{"formula": "K3CoGe2O7", "sg": "C2/c", "xc": "PBE+U", "a-axis length [Å]": 9.238, "b-axis lattice constant [Å]": 16.36, "c lattice constant [Å]": 7.638, "∠(a, c) of the conventional cell [deg]": 127.1}
{"formula": "Si-II", "case": "uniaxial ε_[110] = +2.4%, ε_⊥ = 0", "xc": "PBEsol", "average nearest-neighbour interatomic distance [Å]": 2.501, "shortest Si nearest-neighbour distance [Å]": 2.501, "distance from Si to its farthest first-shell neighbor [Å]": 2.644}
{"formula": "CoPt4Ni3Si8", "sg": "Pm", "case": "+2.4% uniaxial strain along [001]", "xc": "PET-OMat-S (machine-learned potential)", "average volume per atom [Å^3/atom]": 13.8}
{"formula": "Al2W", "sg": "I41/amd, #141", "case": "pressurized to 4 GPa", "xc": "RPBE", "electronic density of states near the Fermi level (within about 0.4 eV) [states/eV per atom]": 0.704}
{"formula": "InGaP2", "sg": "P3m1", "case": "on the lattice of InGaAs2", "xc": "LDA", "remark": "without LO-TO splitting", "highest-frequency Γ mode without LO–TO splitting [cm-1]": 308, "experiment": "unstrained InGaP2 (alloy, F-43m): highest zone-centre phonon 372 cm⁻¹ (infrared transmission)"}
{"formula": "LiAsBr4", "sg": "R-3m", "xc": "PBE+D3(BJ)", "remark": "without LO-TO splitting", "highest-frequency Γ mode without LO–TO splitting [cm-1]": 244}
{"formula": "W3GaN", "sg": "Pm-3m", "xc": "PBEsol", "average volume per atom [Å^3/atom]": 13.6}
{"formula": "SnGe7", "sg": "Cm, #8", "case": "biaxially strained by -1% in the (001) plane", "xc": "PBEsol", "electronic density of states near the Fermi level (within about 0.2 eV) [states/eV per atom]": 0.032, "energy relative to the unstrained structure [meV per atom]": 2.099, "mean biaxial stress (tension positive) [GPa]": -1.285}
{"formula": "BaPbSn2O6", "sg": "P4/mmm", "case": "+1.6% uniaxial strain along [110]", "xc": "MACE-MPA-0 (machine-learned potential)", "average volume per atom [Å^3/atom]": 14.4}
{"formula": "cubic AlLaO3", "case": "biaxially strained by +1.5% in the (111) plane", "xc": "GW (G0W0 from PBE)", "calculated E_gap [eV]": 4.59, "experiment": "unstrained AlLaO3 (perovskite): band gap 5.6 eV (d-state bandgap)"}
{"formula": "half-Heusler MgLiP", "sg": "F-43m, #216", "xc": "PBEsol", "static relative permittivity": 11.5}
{"formula": "wurtzite BN", "case": "+2% strain applied along the [0001] axis", "xc": "r2SCAN", "calculated direct gap E_g,dir [eV]": 8.496, "experiment": "BN (hexagonal (layered), P63/mmc): smallest direct gap 6.42 eV (film, 300 K, photocurrent excitation spectroscopy)"}